First-principles data

Crystal  Space group  System  Theory  Remark  Result  lab value
CsCu₃Co₄Mn₂O₁₂  P1̄, No. 2  -  r2SCAN+U  the magnetic order is undecided  magnetization M 0.27 μB/atom  -
scandium zirconium oxide ScZr₅O₆  P6̄, No. 174  -  r²SCAN  -  calculated energy band gap 0.00 eV  -
Ta₂VCdP₂S₂  R3̄m, No. 166  no spin  r²SCAN  -  crystal density 7.65 g cm⁻³; cohesive energy E_c 5.22 eV/atom; density of states at the Fermi energy 0.413 per eV per atom  -
GeS  P31c  -  optB86b-vdW  -  mean atomic volume 22.3 Å³ per atom  GeS (Pnma): volume = 20.54 Å³/atom (diffraction)
ordered Hf₀.₅Ti₀.₅IrPt₂  I4/mmm, No. 139  -  PBEsol  -  shear modulus 148 GPa; elastic modulus 378 GPa  -
barium cerium platinum oxide Ba₂CePtO₆  Fm3̄m, No. 225  -  r2SCAN+U  -  crystal density 7.80 g cm⁻³; signed distance to the hull of all other phases (positive above) -53 meV per atom  -
calcium gold antimonide Ca₂AuSb  Fm3̄m, No. 225  (321) facet  r²SCAN  -  E_surf 0.64 J m⁻²  -
lutetium carbide Lu₃C₂  C2/m, No. 12  O in dilute solid solution  r²SCAN  -  C-site substitutional solution enthalpy of O -6.95 eV; solution energy of O on the C site at saturation -0.35 eV; misfit volume of substitutional oxygen on the carbon sublattice -4.9 Å³  -
In₆Al₆SbAs₁₁  P222₁, No. 17  -  HSE06  -  calculated smallest valence-to-conduction band separation at the same k-point 1.13 eV  -
BiAsO₃  P1̄, No. 2  -  r2SCAN+rVV10  -  magnetization M 0.00 μB/atom  -
BaLa₃Ru₇IrB₈  P1̄, No. 2  -  r²SCAN  -  K_0 170 GPa  -
vaterite CaCO3  C2/c  -  r²SCAN  -  formation energy per atom -2.43 eV/atom  CaCO3 (phase not stated): formation enthalpy = -1207.1 kJ/mol, or -2.5022 eV/atom (298 K, polymorph not named, listed separately from calcite)
lithium tantalum nitride LiTa₂N₃  C2/m, No. 12  -  r²SCAN  -  mean atomic volume 10.0 Å³ per atom  -
LiBC  P63/mmc  -  r²SCAN  -  K_0 159 GPa  -
Ti4Ir2C3  P-3m1  -  r²SCAN  -  shear modulus 148 GPa; elastic modulus 370 GPa  -
Li₂GeOSe₂  Cmc2₁, No. 36  -  r²SCAN  -  magnetization M 0.00 μB/atom  -